First-principles data

Within r²SCAN, ordered Hf0.5Zr0.5O2 (No. 4) is found to have a volume of 11.7 Å³ per atom. Within PET-OMAD-S+D3(BJ) (machine-learned potential), ordered AlP0.5As0.5 (No. 1) is found to have a volume of 21.1 Å³ per atom. ordered CdSe0.75Te0.25 (No. 25) was studied in LDA, where its volume equals 28.3 Å³ per atom. Within PBEsol, BrCs4N (No. 215) is found to have a volume of 66.2 Å³ per atom. trigonal Bi2Mg3 was studied in revPBE+D3(BJ), where its volume equals 27.1 Å³ per atom. As measured, Ag (Fm-3m) has a volume of 17.06 Å³/atom (diffraction). Ag was studied in r²SCAN+D3(BJ)-ATM, where its volume equals 17.1 Å³ per atom. Within SevenNet-0 (machine-learned potential), Ba2O8Pt3 (No. 166) is found to have a volume of 16.0 Å³ per atom. YIn2N3 (Cmcm) was studied in PET-MAD-S 1.6 (machine-learned potential), where its volume equals 15.5 Å³ per atom.